HSE06 run on MnIr2Al4 (0001) surface (R-3m, No. 166), film 20.1 angstroms in thickness finished: theoretical band gap = 0.0 eV
HSE12s run on Rh4NiZn, (100) surface slab, slab thickness of about 13 Å, surface indexed in the ordered cell finished: theoretical band gap = 0.0 eV
HSE06 run on CaMgO2, (010) surface slab, ca. 9 Å thick, outermost magnesium exchanged for zinc finished: theoretical band gap = 3.7 eV
HSE06 run on SnGe6Si (I-4) finished: theoretical band gap = 0.7 eV
HSE06 run on geikielite (MgTiO3) (R-3, No. 148), (10-11) surface, film 4.2 angstroms in thickness finished: theoretical band gap = 5.1 eV [experiment: bulk MgTiO3 (R-3): band gap = 3.7 eV (298 K)]
LDA run on YbRu2Ge2 (100) surface (I4/mmm, No. 139), film 10.5 angstroms in thickness (remark: 4f levels left out) finished: theoretical band gap = 0.0 eV
HSE06 run on PdAu (Pmma, No. 51) finished: theoretical band gap = 0.0 eV
HSE12s run on GaSb (R-3m, No. 166) finished: theoretical band gap = 0.5 eV [experiment: GaSb (zincblende, F-43m): band gap = 0.81 eV (4 K)]
HSE06 run on CoPtNiSi3 (R3m, No. 160) finished: theoretical band gap = 0.0 eV
HSE06 run on SrCa8Bi6 (0001) surface (R-3, No. 148), film 14.5 angstroms in thickness finished: theoretical band gap = 1.3 eV
HSE06 run on SrCaAu2Sn2 (11-20) surface (P-3m1, No. 164), film 4.8 angstroms in thickness finished: theoretical band gap = 0.0 eV
r2SCAN run on MnFe3Co3 (Fmm2, No. 42) finished: theoretical band gap = 0.0 eV
PBEsol run on Nb2CN (110) surface (Cmc2_1, No. 36), film 8.2 angstroms in thickness finished: theoretical band gap = 0.0 eV
HSE06 run on LiTl2TiCl6, (10-10) surface slab, slab thickness of about 12 Å, surface indexed in the ordered cell (remark: doubtful) finished: theoretical band gap = 2.6 eV
HSE06 run on Zr3ZnO (Cmcm, No. 63) finished: theoretical band gap = 0.0 eV
LDA run on Sb2SSeTe (Cm, No. 8), 2D form, 2 monolayers finished: theoretical band gap = 0.2 eV
HSE06 run on ScTe (11-20) surface (P6_3/mmc, No. 194), film 4.1 angstroms in thickness finished: theoretical band gap = 0.0 eV
sX-LDA run on InGaAsSb (010) surface (Cm, No. 8), film 6.5 angstroms in thickness finished: theoretical band gap = 0.5 eV
HSE06 run on RbO8 (100) surface (C2/m, No. 12), film 10.5 angstroms in thickness finished: theoretical band gap = 0.0 eV
HISS run on Ba5Mg (P4/mmm, No. 123) finished: theoretical band gap = 0.0 eV
r2SCAN run on RbLiPbCl6 (P312), (11-20) surface, 9.9 Å film finished: theoretical band gap = 0.9 eV
HSE06 run on Mn2ZnC, (11-20) surface slab, thickness ≈ 8 Å, indices referred to the ordered cell, Cu substituted for the outermost Mn finished: theoretical band gap = 0.0 eV
HSE06 run on BaIrPdIn2 (100) surface (P4/nmm, No. 129), film 7.0 angstroms in thickness finished: theoretical band gap = 0.0 eV
rVV10 run on ThNI (P4/nmm, No. 129), 2D form, 1 layer thick finished: theoretical band gap = 2.7 eV